Q: What does HSE06@PBE give for PbZrBa₂O₆ in P4/mmm, No. 123 (m/n superlattice, m = 1, n = 1)?
A: The theoretical bandgap is 1.55 eV.

Task: estimate the DFT (LDA) result for BiAg₂Li₄Sb in P4̄m2, No. 115 (m/n superlattice, m = 1, n = 1).
Answer: theoretical bandgap 0.00 eV

Q: What does DFT (r2SCAN) give for ordered Cd₀.₅Hg₀.₅S in P3m1, No. 156 (m/n superlattice, m = 2, n = 2)?
A: The theoretical bandgap is 0.46 eV.

Task: estimate the HSE06@PBE result for Li2SrNb2O7 in I4/mmm.
Answer: theoretical bandgap 3.49 eV

Q: What does hybrid DFT (HSE06) give for CdZnO2 in Pmc21?
A: The theoretical bandgap is 1.57 eV.

Measurements on Al2O3 (phase not stated) find a band gap of 8.8 eV (approximate).
Q: What does GW (G0W0 from PBE) give for Al2O3 in Cmc21?
A: The theoretical bandgap is 7.11 eV.

Q: What does DFT-PBEsol give for BaFCl in P4/nmm, No. 129?
A: The theoretical bandgap is 5.23 eV.

Q: What does MS2 give for ordered Sn₀.₇₅Si₀.₁₂₅Ge₀.₁₂₅ in P4̄m2, No. 115 (m/n superlattice, m = 1, n = 1)?
A: The theoretical bandgap is 0.00 eV.

Task: estimate the LAK result for Ni₄PtPdFe₂ in Pmm2, No. 25 (m/n superlattice, m = 1, n = 1).
Answer: theoretical bandgap 0.00 eV

Q: What does DFT-PBE give for Al₃AsSb₂ in P3m1, No. 156?
A: The theoretical bandgap is 0.34 eV.

Q: What does DFT (r2SCAN) give for Ta₂NbTiSi₈ in C222, No. 21 (m/n superlattice, m = 1, n = 1)?
A: The theoretical bandgap is 0.00 eV.

Q: What does HSE06@PBE give for a free-standing 2D crystal of GaS (gallium(II) sulfide) (two monolayers in the same orientation, sulfur above sulfur)?
A: The theoretical bandgap is 3.02 eV.

Q: What does DFT (r2SCAN) give for ordered Ga₀.₇₅Al₀.₂₅P₀.₅As₀.₅ in Cm, No. 8?
A: The theoretical bandgap is 1.46 eV.

Q: What does HSE06@PBE give for a sheet of MoSe2?
A: The theoretical bandgap is 2.10 eV.

Task: estimate the r2SCAN+SOC result for a free-standing 2D crystal of ScGe₂SbS₅ (two monolayers in the same orientation, sulfur above sulfur).
Answer: theoretical bandgap 0.00 eV

Experimentally, KTa0.5Nb0.5O3 (alloy) has a band gap of 3.6 eV.
Task: estimate the DFT-PBE result for K2TaNbO6 in R-3m (2 + 2 superlattice).
Answer: theoretical bandgap 1.76 eV

Task: estimate the revPBE+D3(BJ) result for a free-standing 2D crystal of ordered AlSe₀.₅S₀.₅.
Answer: theoretical bandgap 2.12 eV

In experiments on CuPd (Pm-3m), the band gap is 0 eV (metallic, no gap).
Q: What does vdW-DF-cx give for B2 CuPd in Pm-3m (1 + 1 superlattice)?
A: The theoretical bandgap is 0.00 eV.

Q: What does HSE06@PBE give for AlLuYLaO₆ in R3, No. 146 (m/n superlattice, m = 1, n = 1)?
A: The theoretical bandgap is 5.93 eV.

Task: estimate the revPBE result for hexagonal NiMnGe in P6₃/mmc, No. 194.
Answer: theoretical bandgap 0.00 eV

Q: What does DFT (LDA) give for Si₂N₂O (disilicon dinitride oxide) in Cmc2₁, No. 36?
A: The theoretical bandgap is 5.00 eV.

Measurements on AlSb (F-43m) find a band gap of 1.6 eV.
Task: estimate the PBE0 result for AlSb in F-43m.
Answer: theoretical bandgap 2.39 eV

Q: What does DFT-PBEsol give for HgAlGaS4 in I-4 (1 + 1 superlattice)?
A: The theoretical bandgap is 1.79 eV.

Q: What does DFT-PBEsol give for Sn₂AuSb₂ in Aea2, No. 41 (m/n superlattice, m = 1, n = 1)?
A: The theoretical bandgap is 0.00 eV.